{"formula": "ordered Ga0.5Al0.5P", "sg": "#160", "case": "Hg incorporated on the Al sublattice (site 2 of 2), sublattice concentration 1/8", "xc": "HSE06", "remark": "doubtful", "total spin moment ms of the cell [Bohr magnetons]": 0.000, "highest spin magnetic moment among all atomic sites [Bohr magnetons]": 0.000}
{"formula": "In2Pd5AgAu2", "sg": "#6", "xc": "SevenNet-l3i5 (machine-learned potential)", "bulk modulus [GPa]": 111}
{"formula": "Sb2Se3", "sg": "Pnma", "case": "sheet, 2 layers", "xc": "HSE06", "VBM depth below vacuum [eV]": 5.32, "lab value": "Sb2Se3 (orthorhombic, Pbnm setting, Pnma): ionisation energy 5.13 eV ((100) face, XPS valence band edge and secondary electron cut-off)"}
{"formula": "InSc2N3 (10-10) surface", "sg": "#164", "case": "t_film = 11.2 Å", "xc": "HSE06", "calculated bandgap energy [eV]": 0.82}
{"formula": "antifluorite Mg2Ge (311) surface", "case": "t_film = 5.8 Å", "xc": "PBEsol", "surface formation energy [J m-2]": 1.17}
{"formula": "Ga2Ag2ZrSr", "sg": "#44", "xc": "MACE-MPA-0 (machine-learned potential)", "remark": "without LO-TO splitting", "ω_max(Γ) [cm⁻¹]": 186}
{"formula": "InTe (001) surface", "sg": "#225", "case": "t_film = 9.2 Å", "xc": "PBEsol", "average distance from each atom to its closest neighbor [angstrom]": 3.048, "distance between the top and bottom atomic planes of the slab [angstrom]": 6.498, "smallest interatomic separation [angstrom]": 3.020}
{"formula": "wurtzite MgTe (10-10) surface", "sg": "#186", "case": "t_film = 8.0 Å", "xc": "HSE06@PBE", "VBM depth below vacuum [eV]": 6.33}
{"formula": "MnV3Ta2", "sg": "#166", "case": "neutral vacant vanadium site, 24-site supercell, all Δμ = 0 relative to the elemental phases", "xc": "r²SCAN", "remark": "doubtful: it includes the strain energy of another functional's geometry", "formation energy [eV]": 3.72}
{"formula": "Ni8Nb3", "sg": "#12", "xc": "PBE", "volume per atom [A^3/atom]": 12.6}
{"formula": "SrSnO3", "sg": "Imma", "case": "Cl substituting for O (3-fold site), 1 in 24", "xc": "r²SCAN", "ΔE_sub [eV]": 3.81}
{"formula": "ordered Cd0.5Mg0.25Zn0.25SnO3", "sg": "#146", "xc": "PBE+D3(BJ)", "electron effective mass m* [m_e]": 0.18}
{"formula": "TiBa2O4", "sg": "#139", "xc": "rigid-ion Morse (force field)", "volume per atom [A^3/atom]": 15.3, "lab value": "TiBa2O4 (P21/c): volume 17.65 Å³/atom (diffraction)"}
{"formula": "CoSi", "case": "(110) film, about 10 Å thick, with Ir for the outermost Co", "xc": "LDA", "calculated bandgap energy [eV]": 0.00}
{"formula": "ordered In0.2Ga0.8Sb", "sg": "#8", "case": "neutral vacant Sb site (site 1 of 5), 30-atom supercell", "xc": "PBEsol", "calculated electronic gap between occupied and empty levels [eV]": 0.000}
{"formula": "Li2NaN3O6", "sg": "#44", "xc": "r²SCAN", "electron effective mass m* [m_e]": 3.60}
{"formula": "SiGe2N4", "sg": "#11", "xc": "RPBE", "electron effective mass m* [m_e]": 0.34}
{"formula": "Sn2S3Se", "sg": "C2/m", "case": "sheet, 1 layer", "xc": "TPSS", "conduction band minimum below the vacuum level [eV]": 5.21}
{"formula": "ordered Al0.75Ga0.25Sb", "sg": "#215", "xc": "PET-OMAD-S (machine-learned potential)", "E_form [eV/atom]": -0.12}
{"formula": "3R-NbSe2", "case": "freestanding sheet, 1 layer thick", "xc": "MS2", "DOS within ~0.2 eV of EF [states/eV per atom]": 0.865}
{"formula": "Zn4Pt4InMg3", "sg": "#25", "xc": "PET-MAD-S 1.6 (machine-learned potential)", "E_form [eV/atom]": -0.63}
{"formula": "Li3NbS4", "sg": "P-43m", "xc": "PBE", "calculated bandgap energy [eV]": 2.79}
{"formula": "ZrN (10-10) surface", "sg": "#194", "case": "t_film = 8.3 Å", "xc": "PBE", "surface formation energy [J m-2]": 2.02}
{"formula": "TaAlO4 (010) surface", "sg": "#60", "case": "t_film = 16.9 Å", "xc": "PBEsol", "VBM depth below vacuum [eV]": 7.10}